{"compound": "LiCuGa2Se4", "space_group": "I-4", "system": "+1.5% uniaxial strain along [110]", "method": "DFT-PBEsol", "lowest optical phonon frequency at Γ (imaginary shown as negative) [1/cm]": 62.68}
{"compound": "Al4NPAs2", "space_group": "No. 111", "system": "under biaxial strain of +2% in the (001) plane", "method": "GFN1-xTB (tight binding)", "mean atomic volume [Å³/atom]": 19.2}
{"compound": "HfScNi4Si4", "space_group": "No. 65", "method": "DFT-PBEsol", "density of electronic states g(E) within roughly 0.4 eV on either side of the Fermi level [states/eV per atom]": 0.602, "Hill-averaged shear modulus G_H [GPa]": 75.03, "Young's modulus (Voigt–Reuss–Hill average) [GPa]": 196.8, "maximum phonon frequency at Γ (simulation cell) [1/cm]": 506.9, "ΔH_mix relative to ScNi2Si2 (I4/mmm) and HfNi2Si2 (I4/mmm) [meV atom⁻¹]": -0.602, "Poisson's ratio from the Hill-averaged bulk and shear moduli": 0.311}
{"compound": "Sc2Te", "space_group": "No. 194", "method": "PET-MAD-S 1.6 (machine-learned potential)", "remark": "without LO-TO splitting", "highest-frequency Γ mode without LO–TO splitting [1/cm]": 260}
{"compound": "LiCu2BiS4", "space_group": "No. 121", "system": "(001)-plane biaxial strain: +1.5%, cell clamped out of plane", "method": "DFT-HSE06", "ΔE vs. the undeformed cell [meV atom⁻¹]": 2.976, "mean in-plane normal stress in the tension-positive convention [GPa]": 1.463}
{"compound": "CaBeZn2S4", "space_group": "No. 156", "method": "DFT-PBEsol", "average high-frequency dielectric constant": 5.412, "directionally averaged long-wavelength refractive index": 2.326, "birefringence (n_e − n_o)": -0.012}
{"compound": "Mg3Hf2ZrO9", "space_group": "No. 65", "method": "DFT-r2SCAN", "E_form [eV/atom]": -2.86}
{"compound": "vanadium(II) oxide", "space_group": "No. 129", "method": "DFT-r2SCAN", "remark": "without LO-TO splitting", "highest-frequency Γ mode without LO–TO splitting [1/cm]": 501}
{"compound": "CsRbBr2F2", "space_group": "I4mm", "system": "at 2 GPa", "method": "DFT-r2SCAN", "mean atomic volume [Å³/atom]": 26.7}
{"compound": "Si7C", "space_group": "Pmm2", "system": "-0.8% uniaxial strain along [100]", "method": "GFN1-xTB (tight binding)", "mean atomic volume [Å³/atom]": 18.7}
{"compound": "TiRu5Al4", "space_group": "P4/mmm", "method": "DFT-PBEsol", "density of electronic states g(E) within roughly 0.2 eV on either side of the Fermi level [states/eV per atom]": 0.758, "Hill-averaged shear modulus G_H [GPa]": 110.8, "Young's modulus (Voigt–Reuss–Hill average) [GPa]": 285.1, "C11 [GPa]": 358.2, "C12 [GPa]": 152.8, "C13 [GPa]": 153.8}
{"compound": "Hf2ZrTa3Fe6", "space_group": "No. 65", "method": "DFT-PBEsol", "remark": "without LO-TO splitting", "highest-frequency Γ mode without LO–TO splitting [1/cm]": 239}
{"compound": "Ti6In2N", "space_group": "No. 164", "method": "PET-OMat-S (machine-learned potential)", "remark": "doubtful: the cell is unstable against strain in DFT", "C44 [GPa]": 56.90, "Poisson's ratio from the Hill-averaged bulk and shear moduli": 0.285, "aggregate compressional wave velocity V_P [km/s]": 5.674, "shear sound speed (polycrystalline) [km/s]": 3.110, "Debye temperature derived from elastic moduli [K]": 406.5}
{"compound": "NaTlS5", "space_group": "No. 8", "method": "DFT-PBEsol", "remark": "doubtful", "hole conductivity effective mass (directional harmonic mean) [m₀]": 1.135}
{"compound": "MgZn5Te6", "space_group": "P-31m", "method": "r2SCAN+SOC", "E_form [eV/atom]": -0.32}
{"compound": "MgTi2Pt2", "space_group": "No. 71", "method": "DFT-PBEsol", "remark": "without LO-TO splitting", "highest-frequency Γ mode without LO–TO splitting [1/cm]": 381}
{"compound": "Mg6HfO8", "space_group": "No. 225", "method": "HLE16", "conduction-band effective mass [m₀]": 0.44}
{"compound": "GeSi2", "space_group": "No. 119", "system": "+1.2% [001] uniaxial strain", "method": "Tersoff (force field)", "ΔE vs. the undeformed cell [meV atom⁻¹]": 0.957, "uniaxial stress σ (positive in tension) [GPa]": 1.231}
{"compound": "TaNbCS2", "space_group": "C2/m", "method": "rVV10", "calculated E_g [eV]": 0.00}
{"compound": "Y6Al2N", "space_group": "Fm-3m", "method": "DFT-PBEsol", "density of electronic states g(E) within roughly 0.2 eV on either side of the Fermi level [states/eV per atom]": 0.685, "Hill-averaged shear modulus G_H [GPa]": 45.75, "Young's modulus (Voigt–Reuss–Hill average) [GPa]": 111.6, "C11 [GPa]": 118.5, "C12 [GPa]": 40.41, "C44 [GPa]": 50.84}
{"compound": "TeOF2", "space_group": "No. 29", "experiment": "TeOF2 (P21): volume 15.07 Å³/atom (diffraction)", "method": "SevenNet-0+D3(BJ) (machine-learned potential)", "mean atomic volume [Å³/atom]": 16.2}
{"compound": "magnesium monoxide", "space_group": "No. 136", "experiment": "MgO (Fm-3m): volume 9.34 Å³/atom (diffraction)", "method": "PET-MAD-S 1.6 (machine-learned potential)", "mean atomic volume [Å³/atom]": 12.4}
{"compound": "Pb4S2SeTe", "space_group": "No. 99", "system": "+3% [100] uniaxial strain", "method": "DFT-HSE06", "calculated minimum direct band gap [eV]": 0.856, "ΔE vs. the undeformed cell [meV atom⁻¹]": 4.545, "uniaxial stress σ (positive in tension) [GPa]": 1.644}
{"compound": "Sr2PdCuN", "space_group": "P4/mmm", "method": "PET-MAD-S 1.6 (machine-learned potential)", "mean atomic volume [Å³/atom]": 20.7}